DFT results

| Crystal | Space group | Case | Functional | Result | observed |
|---|---|---|---|---|---|
| Ba3Sr4O7 | Immm, orthorhombic | - | HSE06 hybrid DFT | calculated E_g^dir 3.86 eV | - |
| Pd15Cu4Cd | P4/mmm, tetragonal | - | r²SCANh | calculated energy band gap 0.0 eV | - |
| Th3SiBi2 | Fddd, orthorhombic | - | r2SCAN meta-GGA | formation energy per atom -0.8 eV atom⁻¹ | - |
| LaMg2Ni | Cmcm, orthorhombic | - | r²SCAN+rVV10 | shear modulus of elasticity 18 GPa; elastic modulus (E) 50 GPa | - |
| SrAl4O7 | C2/c, monoclinic | - | diffusion Monte Carlo on cohesion (with LDA's fixed nodes, against r²SCAN) | DMC correction to E_coh -0.01 eV atom⁻¹ | - |
| ScTi2N2 | Immm, orthorhombic | - | r2SCAN meta-GGA | bulk elastic modulus 181 GPa | - |
| Sr3Ga4O9 | P-1, triclinic | - | G0W0 from r²SCAN, before the exciton | calculated G0W0 band gap without excitonic effects 5.53 eV | - |
| δ′-Ti2N | I41/amd | - | r2SCAN meta-GGA | formation energy per atom -1.4 eV atom⁻¹ | Ti2N (P42/mnm): formation enthalpy -397.4 kJ/mol (handbook value quoted as experimental) |
| Zr2N2S | P63/mmc, hexagonal | - | diffusion Monte Carlo on cohesion (with LDA's fixed nodes) | DMC cohesive energy 6.93 eV atom⁻¹ | - |
| Mn3Co4Si | I4/mmm, tetragonal | - | r2SCAN meta-GGA | maximum on-site magnetic moment 3.12 Bohr magnetons; μ_0M 1.69 T; magnitude of the spin polarization at the Fermi level 99 %; energetic preference for ferromagnetism over the lowest-lying alternative ordering 106 meV per magnetic atom | - |
| Fe3Rh | P4/mmm | (101) surface | r2SCAN meta-GGA | vacuum work function 4.2 eV | - |
| K3Cr11S18 | C2/m, monoclinic | - | HSE06 hybrid DFT | calculated E_g^dir 2.31 eV | - |